Computed values

r2SCAN+rVV10 run on ZrTi₅N₆ (100) (C2/m), 6.4 Å film finished: work function φ = 2.95 eV
PBE+D4 run on GaAlO₃ (0001) (R3̄), 4.5 Å film finished: ionisation energy = 6.02 eV
DFT (PBEsol) run on Al₂NP (P3m1) finished: a-axis lattice constant = 3.466 Å, c = 5.772 Å
r2SCAN meta-GGA run on PtPd₃Ge₄ (Pm), neutral Ge_Pt defect, 32-atom cell, from the pure elements (remark: doubtful: it includes the strain energy of another functional's geometry) finished: formation energy = 2.63 eV
PBE+D3(BJ) run on HfSn2S5Se (P3m1), Cl substituting for Se, 1 in 4 finished: energy of substitution = -0.75 eV
SevenNet-l3i5 (machine-learned potential) run on CoCu3Sn4 (P-3m1) finished: compression modulus = 91 GPa
WC run on Ru2CoCu (Pmmm), (110) surface, 8.4 Å film (remark: doubtful: it includes the strain energy of another functional's geometry) finished: surface energy per unit area = 2.24 J/m²
SCAN run on WSTe (R3m), 2D slab, 2 layers (remark: doubtful) finished: electron affinity = 3.13 eV
HSE06@PBE run on ordered Cd₀.₅Zn₀.₅S₀.₅Se₀.₅ (112̄0) (P3m1), 8.2 Å film finished: electron affinity = 3.86 eV
DFT (PBE) run on Li2Au3Sn (C2/m), (010) surface, 4.2 Å film finished: electronic DOS in a window of about ±0.2 eV centered on the Fermi energy = 0.348 states/eV per atom
DFT-LDA run on Ti₂O₃ (0001) (R3̄c), 9.2 Å film finished: work function φ = 3.45 eV; vs lab value: Ti2O3 (R-3c): work function 3.9 eV (single crystal, (10-12) face, UHV cleaved)
DFT (PBE) run on MnCr₂S₄ (I4₁/amd), In_Mn defect, 1 in 4 (remark: doubtful: the moment doesn't fit the electron count, so bands are partly filled on this k-mesh) finished: total magnetization of the cell = 9.112 μ_B, largest on-site spin moment = 4.039 μ_B
DFT (PBE) run on NiAl7 (P-1), neutral Al vacancy (next to 11 Al and 1 Ni), 32-atom cell, Ni-rich (remark: doubtful: it includes the strain energy of another functional's geometry) finished: formation energy = 0.37 eV
MACE-MPA-0 (machine-learned potential) run on ordered Zr₀.₂₅Hf₀.₅Ti₀.₂₅O₂ (C222) finished: cell volume per atom = 13.8 Å³/atom
DFT (PBE) run on beta-Ge₃N₄ (P6₃/m) finished: a-axis lattice constant = 8.157 Å, c = 3.124 Å; vs lab value: a = 8.032 Å (powder diffraction)
optB88-vdW run on GeO₂, film, in (001) orientation,, about 9 Å thick finished: electron affinity = 6.77 eV
MACE-MPA-0 (machine-learned potential) run on Ag₅HgSbO₆ (P3̄1c), neutral Sb_Ag defect (3-fold site), 26-atom cell, from the pure elements finished: formation energy = -0.55 eV
PBE0@PBE run on ordered Ge₀.₅Si₀.₅O₂ (110) (I4₁md), 8.6 Å film finished: electron affinity = 4.57 eV
DFT (PBE) run on SrFe2As2 (I4/mmm), (101) surface, 3.8 Å film (remark: doubtful) finished: nearest-neighbor distance averaged over all atoms = 2.482 Å, slab thickness between the outermost nuclei = 3.420 Å, separation of the closest pair of atoms = 2.275 Å
r2SCAN meta-GGA run on FeVO₃ (R3c) (remark: doubtful) finished: nearest-neighbor distance averaged over all atoms = 1.946 Å, c = 13.59 Å
r2SCAN meta-GGA run on BN, film, in (110) orientation,, about 9 Å thick finished: ionisation energy = 6.91 eV
DFT-LDA run on TiC (P63/mmc), P substituting for C, 1 in 16 (remark: doubtful: it includes the strain energy of another functional's geometry) finished: energy of substitution = 0.51 eV
MACE-MPA-0 (machine-learned potential) run on Ti₃Pt₂NiGe₃ (I4̄m2) (remark: without LO-TO splitting) finished: highest phonon wavenumber at q = 0 (without LO–TO splitting) = 250 cm^-1
LDA (VWN) run on WMo (Cmmm), (010) surface, 11.1 Å film (remark: doubtful: it includes the strain energy of another functional's geometry) finished: surface energy per unit area = 3.43 J/m²